Computed values

| compound | symmetry | case | functional | result | measured |
|---|---|---|---|---|---|
| intermetallic NiPt5Cu4Ga2 | C2/m, no. 12 | at 8 GPa | DFT (r2SCAN) | lattice constant a 7.798 angstrom; b lattice parameter 6.895 angstrom; lattice parameter c 6.093 angstrom; mass per unit volume 15.27 g/cm3; avg. NN distance rNN 2.566 angstrom; minimum first-shell coordination distance d_min of Ni 2.592 angstrom | - |
| InAl2PAs2 | P3m1 | -1% uniaxial strain along [0001] | DFT (r2SCAN) | lattice constant a 4.069 angstrom; lattice parameter c 9.886 angstrom; mass per unit volume 4.095 g/cm3; avg. NN distance rNN 2.435 angstrom; minimum first-shell coordination distance d_min of In 2.561 angstrom; distance from In to its farthest first-shell neighbor 2.619 angstrom | - |
| indium aluminum nitride In2AlN3 | P-3m1, no. 164 | -2.4% biaxial strain in the (0001) plane | DFT (r2SCAN) | lattice constant a 3.075 angstrom; lattice parameter c 7.889 angstrom; mass per unit volume 7.678 g/cm3; avg. NN distance rNN 2.175 angstrom; minimum first-shell coordination distance d_min of In 2.259 angstrom; distance from In to its farthest first-shell neighbor 2.288 angstrom | - |
| RhSn2 | I4/mcm | +2% biaxial strain in the (110) plane | DFT (r2SCAN) | lattice constant a 6.449 angstrom; lattice parameter c 5.823 angstrom; mass per unit volume 9.339 g/cm3; avg. NN distance rNN 2.810 angstrom; minimum first-shell coordination distance d_min of Rh 2.793 angstrom; distance from Rh to its farthest first-shell neighbor 2.912 angstrom | unstrained RhSn2 (CoGe2 type): density = 9.39 g/cm³ (low-temperature form); unstrained RhSn2 (CuAl2 type, I4/mcm): a = 6.411, c = 5.654 Å |
| cristobalite-type PNO | I212121, no. 24 | - | DFT (r2SCAN) | lattice constant a 4.446 angstrom; b lattice parameter 4.773 angstrom; lattice parameter c 7.024 angstrom; mass per unit volume 2.717 g/cm3; avg. NN distance rNN 1.574 angstrom | - |
| cobalt silicide Co3Si | Pm-3m, no. 221 | - | DFT (r2SCAN) | lattice constant a 3.515 angstrom; mass per unit volume 7.832 g/cm3; avg. NN distance rNN 2.486 angstrom; mean separation ⟨d⟩ between silicon and its 12 closest neighbors 2.486 angstrom | - |
| Mn3FeAl4 | P4/mmm | +3% biaxial strain in the (110) plane | DFT (PBEsol) | lattice constant a 2.846 angstrom; lattice parameter c 12.56 angstrom; mass per unit volume 5.370 g/cm3; avg. NN distance rNN 2.493 angstrom; minimum first-shell coordination distance d_min of Mn 2.543 angstrom; distance from Mn to its farthest first-shell neighbor 3.246 angstrom | - |
| intermetallic TaNi2Al3 | P4/mmm, no. 123 | - | DFT (r2SCAN) | lattice constant a 2.853 angstrom; lattice parameter c 9.797 angstrom; mass per unit volume 7.898 g/cm3; avg. NN distance rNN 2.532 angstrom; mean separation ⟨d⟩ between aluminum and its 4 closest neighbors 2.471 angstrom | - |
| Ag2In2Se3S | Pm, no. 6 | - | DFT (r2SCAN) | lattice constant a 5.971 angstrom; b lattice parameter 4.305 angstrom; lattice parameter c 8.559 angstrom; mass per unit volume 5.392 g/cm3; avg. NN distance rNN 2.511 angstrom; conventional unit cell angle β 90.12 degrees | - |
| HgAsP | R3m, no. 160 | - | DFT (PBEsol) | lattice constant a 3.390 angstrom; lattice parameter c 21.50 angstrom; mass per unit volume 7.132 g/cm3; avg. NN distance rNN 2.709 angstrom | - |
| VPtNi | P-6m2 | - | DFT (r2SCAN) | lattice constant a 4.123 angstrom; lattice parameter c 2.625 angstrom; mass per unit volume 13.10 g/cm3; avg. NN distance rNN 2.462 angstrom | - |
| Sr2CoO2Cl2 | I4/mmm, no. 139 | - | DFT (r2SCAN) | lattice constant a 4.032 angstrom; lattice parameter c 15.27 angstrom; mass per unit volume 4.509 g/cm3; avg. NN distance rNN 2.390 angstrom | a = 4.063, c = 15.125 Å (powder X-ray diffraction) |
| magnesium zinc oxide MgZn7O8 | P3m1, no. 156 | -1.5% biaxial strain in the (0001) plane | DFT (r2SCAN) | lattice constant a 6.380 angstrom; lattice parameter c 5.278 angstrom; mass per unit volume 5.443 g/cm3; avg. NN distance rNN 1.958 angstrom; minimum first-shell coordination distance d_min of O 1.948 angstrom; distance from O to its farthest first-shell neighbor 1.973 angstrom | - |
| InSbO3 | R3m, no. 160 | at 6 GPa | DFT (r2SCAN) | lattice constant a 5.893 angstrom; lattice parameter c 7.358 angstrom; mass per unit volume 6.407 g/cm3; avg. NN distance rNN 2.008 angstrom; minimum first-shell coordination distance d_min of Sb 1.995 angstrom; distance from Sb to its farthest first-shell neighbor 1.995 angstrom | - |
| intermetallic Sc2Co3Ga | R-3m, no. 166 | - | DFT (r2SCAN) | lattice constant a 5.005 angstrom; lattice parameter c 11.50 angstrom; mass per unit volume 6.720 g/cm3; avg. NN distance rNN 2.532 angstrom; minimum first-shell coordination distance d_min of Ga 2.400 angstrom; distance from Ga to its farthest first-shell neighbor 2.400 angstrom | - |
| T′-lanthanum cuprate | I4/mmm, no. 139 | +2% biaxial strain in the (001) plane | DFT (r2SCAN) | lattice constant a 4.071 angstrom; lattice parameter c 12.47 angstrom; mass per unit volume 6.515 g/cm3; avg. NN distance rNN 2.239 angstrom; minimum first-shell coordination distance d_min of Cu 2.036 angstrom; distance from Cu to its farthest first-shell neighbor 2.036 angstrom | unstrained La2CuO4 (Cmce): density = 7.03 g/cm³ (single crystal, annealed in N2); unstrained La2CuO4 (tetragonal, I4/mmm): a = 3.81, c = 13.18 Å |
| ScGeSbTe4 | R3m, no. 160 | - | r2SCAN+rVV10 | lattice constant a 4.173 angstrom; lattice parameter c 41.92 angstrom; mass per unit volume 5.909 g/cm3; avg. NN distance rNN 2.895 angstrom; minimum first-shell coordination distance d_min of Ge 2.810 angstrom; distance from Ge to its farthest first-shell neighbor 2.810 angstrom | - |
| barium thallium oxide Ba2Tl2O5 | Ima2, no. 46 | +1.2% biaxial strain in the (001) plane | DFT (r2SCAN) | lattice constant a 17.41 angstrom; b lattice parameter 6.359 angstrom; lattice parameter c 6.000 angstrom; mass per unit volume 7.633 g/cm3; avg. NN distance rNN 2.277 angstrom; minimum first-shell coordination distance d_min of Ba 2.665 angstrom | - |
| Ga5N4P | R3m | - | DFT (r2SCAN) | lattice constant a 3.300 angstrom; lattice parameter c 41.09 angstrom; mass per unit volume 5.601 g/cm3; avg. NN distance rNN 1.981 angstrom | - |
| magnesium cyanamide | R-3m, no. 166 | +1% uniaxial strain along [0001] | DFT (r2SCAN) | lattice constant a 3.246 angstrom; lattice parameter c 14.27 angstrom; mass per unit volume 2.461 g/cm3; avg. NN distance rNN 1.470 angstrom; minimum first-shell coordination distance d_min of N 1.227 angstrom; distance from N to its farthest first-shell neighbor 1.227 angstrom | unstrained MgCN2 (R-3m): a = 3.273, c = 14.128 Å (powder X-ray diffraction) |
| intermetallic HfZr2Rh6Ga3 | Immm, no. 71 | - | DFT (r2SCAN) | lattice constant a 4.217 angstrom; b lattice parameter 6.947 angstrom; lattice parameter c 12.65 angstrom; mass per unit volume 10.64 g/cm3; avg. NN distance rNN 2.722 angstrom; minimum first-shell coordination distance d_min of Ga 2.717 angstrom | - |
| Sn3GeSi6 | R3m, no. 160 | - | DFT (r2SCAN) | lattice constant a 4.101 angstrom; lattice parameter c 50.51 angstrom; mass per unit volume 4.044 g/cm3; avg. NN distance rNN 2.453 angstrom | - |
| strontium copper germanide SrCuGe | P63/mmc, no. 194 | +1.6% biaxial strain in the (11-20) plane | DFT (r2SCAN) | lattice constant a 4.203 angstrom; lattice parameter c 9.490 angstrom; mass per unit volume 5.193 g/cm3; avg. NN distance rNN 2.724 angstrom; minimum first-shell coordination distance d_min of Ge 2.404 angstrom; distance from Ge to its farthest first-shell neighbor 2.421 angstrom | - |
| Ag2Te2Se | C2/m, no. 12 | - | DFT (PBEsol) | lattice constant a 7.213 angstrom; b lattice parameter 4.081 angstrom; lattice parameter c 8.909 angstrom; mass per unit volume 7.240 g/cm3; avg. NN distance rNN 2.753 angstrom; conventional unit cell angle β 105.9 degrees | - |
| intermetallic YPtAuAg | I-4m2, no. 119 | - | DFT (r2SCAN) | lattice constant a 4.223 angstrom; lattice parameter c 8.417 angstrom; mass per unit volume 13.03 g/cm3; avg. NN distance rNN 2.981 angstrom; minimum first-shell coordination distance d_min of Ag 2.981 angstrom; distance from Ag to its farthest first-shell neighbor 2.986 angstrom | - |
| beryllium zinc telluride Be3ZnTe4 | P-43m, no. 215 | - | hybrid DFT (HSE06) | lattice constant a 5.763 angstrom; mass per unit volume 5.230 g/cm3; avg. NN distance rNN 2.480 angstrom | - |
| strontium iridium indium silicide Sr2Ir2InSi | P4mm, no. 99 | - | DFT (r2SCAN) | lattice constant a 4.348 angstrom; lattice parameter c 7.732 angstrom; mass per unit volume 7.981 g/cm3; avg. NN distance rNN 2.715 angstrom | - |
| zinc-blende cadmium oxide | - | at 6 GPa | DFT (r2SCAN) | lattice constant a 5.010 angstrom; mass per unit volume 6.781 g/cm3; avg. NN distance rNN 2.170 angstrom; minimum first-shell coordination distance d_min of Cd 2.170 angstrom; distance from Cd to its farthest first-shell neighbor 2.170 angstrom; volume change -4.851 % | CdO (cubic, Fm-3m) at ambient pressure: density = 8.238 g/cm³ (300 K, X-ray cell volume) |
| Ba2MgSeO6 | Fm-3m, no. 225 | - | DFT (PBEsol) | lattice constant a 7.930 angstrom; mass per unit volume 6.312 g/cm3; avg. NN distance rNN 2.058 angstrom | - |
| NiAs-type magnesium oxide | P63/mmc, no. 194 | - | DFT (r2SCAN) | lattice constant a 2.918 angstrom; lattice parameter c 5.166 angstrom; mass per unit volume 3.514 g/cm3; avg. NN distance rNN 2.123 angstrom; mean separation ⟨d⟩ between magnesium and its 6 closest neighbors 2.123 angstrom | MgO (phase not stated): density = 3.602 g/cm³ (100 K) |
| TaWSe2Te2 | P3m1, no. 156 | - | r2SCAN+rVV10 | lattice constant a 3.491 angstrom; lattice parameter c 13.62 angstrom; mass per unit volume 8.985 g/cm3; avg. NN distance rNN 2.631 angstrom | - |
| intermetallic Ir5Ni | P4/mmm, no. 123 | - | DFT (r2SCAN) | lattice constant a 2.710 angstrom; lattice parameter c 11.12 angstrom; mass per unit volume 20.74 g/cm3; avg. NN distance rNN 2.641 angstrom; minimum first-shell coordination distance d_min of Ni 2.582 angstrom; distance from Ni to its farthest first-shell neighbor 2.710 angstrom | - |